DFT results

HgMnO₃ in Pm3̄m, point defect Ag(Hg), 12.5% Ag doping by r²SCAN => net spin magnetic moment per cell 24.76 Bohr magnetons, maximum local spin moment 2.387 Bohr magnetons
NiCu₂ in Immm, (010) surface, film 8.8 angstroms in thickness by WC => specific surface energy 2.5 J m-2
Cd₂ZnSTe₂ in Imm2 by PBE0@PBE => calculated Eg (direct) 2.140 eV
Mg₃Cu₅ in Amm2, (010) surface, film 12.0 angstroms in thickness by GGA-PBEsol => WF 4.3 eV
GeSi₂O₆ in C2, point defect Ga(Ge), 1 out of 4 by GGA-PBEsol => cell parameter a 8.767 Å, lattice parameter b 4.936 Å, lattice parameter c 5.523 Å, doped-site bond distance d_avg, averaged over the 4 nearest neighbours 1.818 Å, relative change in volume per atom 1.474 %
Sn₃PbSe₄ in Pm3̄m by TPSS => mixing enthalpy with respect to Fm3̄m PbSe and Fm3̄m SnSe 5.471 meV/atom
SnO2, (100) film, about 11 Å thick, with S for the outermost O by r²SCAN => WF 5.8 eV
nickel monoaluminide, (110)-oriented film, approximately 12 Å thick, with Si on the outermost Al sites by r²SCAN => calculated electronic band gap 0.0 eV
ordered InSb₀.₇₅P₀.₂₅ in P4̄3m by PET-OMat-S+D3(BJ) (machine-learned potential) => formation energy from the elements 0.0 eV per atom
BiSbSe₂Te in C2/m, isolated sheet, 2 monolayers by PBE+D3(BJ) => electron affinity 4.7 eV
Ta₃Mo₅ in Im3̄m by MACE-MPA-0 (machine-learned potential) => formation energy from the elements -0.2 eV per atom
CoNi₂Al₃ in Cmmm by GGA-PBE => cell parameter a 4.085 Å, lattice parameter b 12.27 Å, lattice parameter c 2.862 Å
BeCo in Pm-3m by PET-OMat-S (machine-learned potential) => atomic volume 9 Å3/atom; vs lab value: volume 8.85 Å³/atom (diffraction)
tungsten semicarbide in P3̄1m, point defect N(C) (site 2 of 2), 1 out of 9 by GGA-PBEsol => density of states N(E) averaged over approximately EF ± 0.4 eV 0.559 states/eV per atom
Sn₂Ge₂C in Cm by r²SCAN (remark: doubtful) => density of states N(E) averaged over approximately EF ± 0.2 eV 0.071 states/eV per atom
zirconium diphosphide in Pnma, (010) surface, film 5.2 angstroms in thickness by GGA-PBEsol => calculated electronic band gap 0.0 eV